First-principles data

HSE06 run on Na2SeO in #186 finished: calculated smallest direct gap = 0.980 eV
rev-vdW-DF2 run on tin monoxide (SnO) in #64 finished: calculated smallest direct gap = 1.670 eV [measured: SnO (P4/nmm): smallest direct gap = 2.27 eV]
r2SCAN run on ZrGeSi2O8 in C2/m, at 6 GPa finished: calculated smallest direct gap = 3.663 eV
HSE06@PBE run on CsKSiF6 in F-43m, +1.5% uniaxial strain along [110], other dimensions held finished: calculated smallest direct gap = 9.352 eV
HSE06@PBE run on YGa2AlN4 in Pm, +1.6% biaxial strain in the (001) plane, other dimensions held finished: calculated smallest direct gap = 2.887 eV
B3LYP run on Cd3HgTe4 in Pm finished: calculated smallest direct gap = 1.221 eV [measured: Cd0.75Hg0.25Te (alloy, F-43m): optical gap = 1.03 eV (film, electrodeposited, annealed at 300 C, optical absorption)]
rev-vdW-DF2 run on Sn4SSe3 in Pm finished: calculated smallest direct gap = 0.784 eV [measured: Sn4SSe3 (alloy, Pnma): band gap = 0.94 eV (300 K)]
HSE03 run on KLiTe in P4/nmm, +2% biaxial strain in the (001) plane finished: calculated smallest direct gap = 2.974 eV